crystal & symmetry & system & lab value & method & remark & result \\
\hline
Ni2Ag3 & - & (100) film, about 8 Å thick, with Cu for the outermost Ag & - & PBE & - & E$_{vac}$ − E$_{F}$ 4.58 eV \\
Ir$_{4}$C & Pm-3m, #221 & - & - & r2SCAN & - & mean density of states in a window of roughly ±0.4 eV centred on E$_{F}$ 1.150 states/eV per atom \\
LiMoC$_{2}$ & R-3m, #166 & (11-20) slab, t$_{film}$ = 9.2 Å & - & PBEsol & - & mean density of states in a window of roughly ±0.2 eV centred on E$_{F}$ 0.385 states/eV per atom \\
LiAl (lithium aluminide) & R-3m, #166 & neutral lithium on the aluminum site (LiAl), (111) biaxial strain ε = +2%, 32-atom cell, Li-rich limit & - & PBEsol & - & formation energy E$_{f}$ -0.45 eV \\
BaTaAu4Al4 & P4mm & neutral Au vacancy (site 1 of 3), 30-atom cell & - & vdW-DF-C09 & - & mean density of states in a window of roughly ±0.4 eV centred on E$_{F}$ 0.450 states/eV per atom \\
delafossite PdCoO$_{2}$ & R-3m, #166 & (11-20) slab, t$_{film}$ = 8.6 Å & - & PET-MAD-S 1.6 (machine-learned potential) & - & surface energy σ 1.96 J/m2 \\
fcc ruthenium & - & (110) slab, t$_{film}$ = 5.3 Å & Ru (hexagonal close packed, P63/mmc): work function 4.71 eV & PBEsol & - & E$_{vac}$ − E$_{F}$ 4.70 eV \\
ordered W$_{0.5}$Mo$_{0.5}$Te$_{2}$ & Pmn2$_{1}$, #31 & - & - & PBE+D3(BJ) & - & lattice constant a 3.485 Å; unit cell dimension b 6.293 Å; lattice parameter c 13.41 Å; crystallographic density D$_{x}$ 8.923 g/cm^3; mean nearest-neighbor separation 2.738 Å; average nearest-neighbor distance around Mo (CN = 8) 2.780 Å \\
CoPd & Pmmn, #59 & - & CoPd (phase not stated): saturation moment per atom 1.16 μB & r2SCAN & - & total magnetic moment per atom 1.15 Bohr magnetons per atom \\
CsCaH3 & R-3m & under -1% of biaxial strain in the (111) plane (on the ordered crystal's own axes) & - & HSE06@PBE & - & computed largest energy gap near the Fermi level 4.182 eV; computed energy separation between the highest filled and lowest empty states 4.182 eV \\
In$_{2}$S$_{2}$Se & C2, #5 & (100) slab, t$_{film}$ = 4.9 Å & - & rVV10 & - & IP 6.10 eV \\
WFe$_{2}$B$_{3}$ & Amm2, #38 & neutral tungsten vacancy (VW), 36-atom supercell & - & PBE & - & average outward relaxation of the first-neighbor shell around the defect -0.092 Å; largest displacement of a host atom 0.120 Å \\
Li$_{3}$As (lithium arsenide) & Fm-3m, #225 & (110) slab, t$_{film}$ = 6.5 Å & - & LDA & - & computed lowest direct bandgap 0.696 eV \\
InSe & Pnnm & (001) surface, 4.1 Å film & bulk InSe (R3m): band gap 1.35 eV (at an unstated temperature, from exciton peaks in transmission) & PBEsol+D3(BJ) & doubtful & computed bandgap energy 1.18 eV \\
HfZrNbN$_{3}$ & P3m1, #156 & (11-20) slab, t$_{film}$ = 6.3 Å & - & r2SCAN & - & mean density of states in a window of roughly ±0.2 eV centred on E$_{F}$ 0.378 states/eV per atom \\
Mn$_{2}$CoNi & P4/mmm, #123 & - & - & PBEsol & - & V/N 11.5 Å^3/atom \\
Ru$_{2}$CoAl$_{3}$ & Cmmm, #65 & (100) slab, t$_{film}$ = 6.2 Å & - & r2SCAN & - & E$_{vac}$ − E$_{F}$ 4.77 eV \\
In$_{3}$GaSe$_{2}$S$_{2}$ & P3m1, #156 & - & - & PBEsol+D3(BJ) & - & conduction-band effective mass 0.10 m_e \\
PtNiCuAl3 & R3m & Pb substituting for Pt, 25% Pb & - & r2SCAN & - & lattice constant a 4.093 Å; lattice parameter c 20.31 Å; mean dopant–neighbour distance over the 8 closest atoms 2.748 Å; ΔV/V (per-atom volumes) 3.751 % \\
InGaPAs & I2$_{1}$2$_{1}$2$_{1}$, #24 & neutral gallium vacancy (VGa), vs. pure elements, 32 atoms/cell & - & PET-OMat-S (machine-learned potential) & - & formation energy E$_{f}$ 3.38 eV \\
In$_{2}$GaP$_{3}$ & P3m1, #156 & silicon atom occupying a phosphorus lattice site (SiP) (next to 3 Ga and 1 In), 8.33% Si substitution & - & PBEsol & - & computed largest energy gap near the Fermi level 0.666 eV; computed energy separation between the highest filled and lowest empty states 0.000 eV \\
wurtzite Si$_{0.5}$Ge$_{0.5}$ & - & neutral germanium vacancy (VGe), 36-atom supercell & - & GFN1-xTB (tight binding) & - & computed energy separation between the highest filled and lowest empty states 0.000 eV \\
In$_{2}$GaAlN$_{4}$ & Pm, #6 & neutral interstitial aluminum ($\mathrm{Al_{i}}$), 32-atom supercell & - & PBEsol & - & largest displacement of a host atom 0.973 Å \\
CdMgBr$_{2}$I$_{2}$ & Pmm2, #25 & - & - & PBE+D3(BJ) & - & lattice constant a 4.222 Å; unit cell dimension b 4.231 Å; lattice parameter c 12.02 Å \\